Simulation summary

Sn4S5Se3 (P3m1), under biaxial strain of +3% in the (0001) plane, other dimensions fixed | HSE03 | calculated minimum vertical band gap: 1.239 eV [measured: unstrained SnS1.25Se0.75 (alloy, P-3m1): optical gap = 1.71 eV (300 K, piezoreflectance)]
ZrMo5N6 (C2/m) | LDA | electronic DOS in a window of about ±0.4 eV centered on the Fermi energy: 0.397 states/eV per atom
AuPd (R-3m), +1% isotropic strain within the (0001) plane | PBEsol | V/N: 16 Å^3/atom
Ir2ThSi2 (P4/nmm), +1.5% isotropic strain within the (001) plane | PBEsol | electronic DOS in a window of about ±0.2 eV centered on the Fermi energy: 0.518 states/eV per atom | E(ε) − E(0): 7.044 meV atom⁻¹ | average in-plane stress (σ_xx + σ_yy)/2 (tensile > 0): 4.239 GPa
RuPbO3 (Imma) | r2SCAN | calculated band gap E_g: 0.0 eV
half-Heusler ErNiSb (F-43m) | r2SCAN | average electron speed at the Fermi level: 1.209 10⁵ m/s | maximum local spin moment: 2.946 Bohr magnetons
SnAu5 (R32) | PBEsol | lattice parameter along the a axis: 5.080 Å | c-axis length: 14.40 Å | density: 17.09 g cm⁻³ | average nearest-neighbor distance: 2.896 Å [measured: a = 5.092, c = 14.333 Å (diffraction), density = 16.3 g/cm³ (ζ')]
Al2Ru (Fm-3m) | PET-OMAD-S (machine-learned potential) | lowest zone-center optical phonon frequency (negative if imaginary): 277.0 1/cm
CrAl2N3 (Pmmn) | PBEsol (remark: not the ground state; doubtful) | electronic DOS in a window of about ±0.4 eV centered on the Fermi energy: 0.344 states/eV per atom | spin polarisation near the Fermi level: 52.43 %
CdHgZnSe3 (Imm2) | Stillinger-Weber (force field) | V/N: 26 Å^3/atom
SnInPd (Amm2), cell parameters taken from CuInSn | PBEsol (remark: doubtful) | electronic DOS in a window of about ±0.2 eV centered on the Fermi energy: 0.498 states/eV per atom
bcc cesium | PET-OMAD-S (machine-learned potential) | elastic tensor component C11: -9.24 GPa | elastic tensor component C12: 8.71 GPa | elastic tensor component C44: -9.88 GPa [measured: C11 = 2.47 GPa (bcc), C12 = 2.09 GPa (bcc, single crystal, 78 K), C44 = 1.5 GPa (bcc, 298 K)]
Rb2CoSi2O6 (C2221) | PBE+U | V/N: 16 Å^3/atom
Cu3AgZr2 (P3m1) | r2SCAN | electronic DOS in a window of about ±0.2 eV centered on the Fermi energy: 0.596 states/eV per atom
Fe2Mn (Cmmm) | revPBE | calculated band gap E_g: 0.0 eV
GeSi2O6 (C222), -0.8% strain applied along the [001] axis | PBEsol (remark: doubtful) | d_min(Ge–first shell): 1.748 Å | maximum first-shell Ge–neighbour separation r_max: 1.748 Å
Ti2CN (R-3m), +2.4% strain applied along the [1-100] axis | GFN1-xTB (tight binding) | E(ε) − E(0): 5.477 meV atom⁻¹ | σ (uniaxial, tension positive): 7.252 GPa
Ga4SeS3 (P3m1) | GW (G0W0 from PBE) | calculated band gap E_g: 2.2 eV
NiPtV2Si4 (Pm) | PET-OMat-S (machine-learned potential) (remark: without LO-TO splitting) | ω_max(Γ): 425 1/cm
Co3Pd (R-3m) | PBEsol | electronic DOS in a window of about ±0.2 eV centered on the Fermi energy: 1.121 states/eV per atom | average electron speed at the Fermi level: 2.944 10⁵ m/s | spin polarisation near the Fermi level: -71.15 % | maximum local spin moment: 1.751 Bohr magnetons
Cr2Ni2O7 (C2/m) | PBE+U | V/N: 12 Å^3/atom
InSc5N6 (P2/m), +2% strain applied along the [010] axis | r2SCAN | electron effective mass: 0.33 m₀
Al2S3 (aluminum sulfide) (P-3m1) | LDA | V/N: 18 Å^3/atom
MgZnO2 (R-3m), +2% biaxial strain in the (0001) plane, other dimensions held | CHGNet 0.3.0 (machine-learned potential) | E(ε) − E(0): 8.765 meV atom⁻¹ | average in-plane stress (σ_xx + σ_yy)/2 (tensile > 0): 6.747 GPa